Computed values

| formula | space group | experiment | functional | result |
|---|---|---|---|---|
| triclinic BaSrEuBiO6 | No. 2 | - | r2SCAN | calculated density 7.17 g cm⁻³; E_hull (compound itself excluded from the hull) 12 meV/atom; energy of cohesion 4.99 eV/atom |
| monoclinic Al2Si2O7 | No. 15 | - | HSE06 | calculated E_gap 7.19 eV |
| Y2ScN3 | P-3m1 | - | r2SCAN | bulk modulus K 181 GPa |
| rhombohedral KLaO2 | No. 166 | volume = 18.49 Å³/atom (diffraction) | HSE06 | volume per atom 18.6 Å^3/atom |